Computed values

| Crystal | Symmetry | Case | lab value | Method | Remark | Volume [Å³ per atom] |
|---|---|---|---|---|---|---|
| Ga4Se5S | Cm, monoclinic | - | - | PBEsol | - | 26.3 |
| Zr4AuZn3 | P4/mmm | - | - | r²SCAN+SOC | - | 18.7 |
| In4AlP2N3 | Imm2, orthorhombic | - | - | r2SCAN | - | 18.0 |
| Pd2P4S5O7 | P1 | - | - | N12 | - | 16.8 |
| SiO2 | C2, monoclinic | - | SiO2 (P3121): volume 12.62 Å³/atom (diffraction) | N12 | - | 16.1 |
| WAl5 | R32, rhombohedral | - | - | EAM (force field) | doubtful: it relaxed to a cell whose proportions differ from the given one's by over 8% | 17.0 |
| Pb4SSe2Te | R3m, rhombohedral | - | - | r2SCAN | - | 30.0 |
| Ca2ZnNi2 | Immm, orthorhombic | -0.8% equibiaxial strain in (100) | - | HSE06 | - | 19.3 |
| Li2Ga | Cmcm, orthorhombic | - | volume 15.83 Å³/atom (diffraction) | OFR2 | - | 14.9 |
| PtGe2 | Pnnm, orthorhombic | uniaxial [001] strain of +2.4% | unstrained PtGe2 (Pnnm): volume 17.39 Å³/atom (diffraction) | r2SCAN | - | 17.9 |
| Sr2CaO3 | P-3m1 | - | - | LDA | - | 15.2 |
| GeO | I4/m, tetragonal | - | - | r²SCAN+rVV10 | - | 17.0 |
| Li5GaO4 | P2/m, monoclinic | - | Li5GaO4 (Pbca): volume 9.60 Å³/atom (diffraction) | r2SCAN | - | 8.2 |
| LiICl2 | P63/mmc | - | - | PBEsol+D3(BJ) | - | 25.0 |
| Ba3SrHf2Se8 | C2, monoclinic | - | - | PBEsol | - | 32.3 |
| NbSSe | P3m1 | - | - | r²SCAN+D3(BJ) | - | 20.9 |
| Cs2PbClBr5 | I4mm | - | - | PBEsol | - | 35.1 |
| GaAlInB2N5 | Cm, monoclinic | -0.8% equibiaxial strain in (001) | - | r2SCAN | - | 9.3 |
| Mg3Zn3S2Se4 | Cm, monoclinic | uniaxial [010] strain of +2% | - | r2SCAN | - | 23.5 |
| Sr3CaSiGeO8 | C2, monoclinic | - | - | HSE06 | - | 15.1 |
| Pt4Sn | I4/m, tetragonal | - | - | HSE06 | - | 16.0 |
| LaY2LuO6 | P3m1, trigonal | -1% equibiaxial strain in (0001) | - | vdW-DF2 | doubtful: the cell isn't fully relaxed | 14.9 |
| KRuO3 | P4/mmm, tetragonal | - | - | SevenNet-0 (machine-learned potential) | - | 12.2 |
| InAl2P3 | I-4m2, tetragonal | uniaxial [001] strain of +3% | - | LDA | - | 21.9 |
| NaHClBr | Cm | - | - | r²SCAN+D3(BJ) | - | 24.8 |
| MgTe | F-43m | - | MgTe (P63mc): volume 32.42 Å³/atom (diffraction) | PBEsol | - | 33.4 |
| InSnSb | P3m1, trigonal | - | - | PBEsol | - | 28.5 |
| BeCu2SnTe4 | I-4, tetragonal | - | - | MACE-MPA-0 (machine-learned potential) | - | 27.8 |
| CsK2LiCl4 | Cmmm, orthorhombic | - | - | HISS+SOC | - | 29.5 |
| LiRhPdZn | F-43m, cubic | - | - | HSE06 | - | 13.2 |
| AuHS | Aem2, orthorhombic | - | - | r²SCAN+D3(BJ) | - | 17.9 |
| cotunnite-type PbBr2 | - | - | volume 30.32 Å³/atom (diffraction) | LDA | - | 28.2 |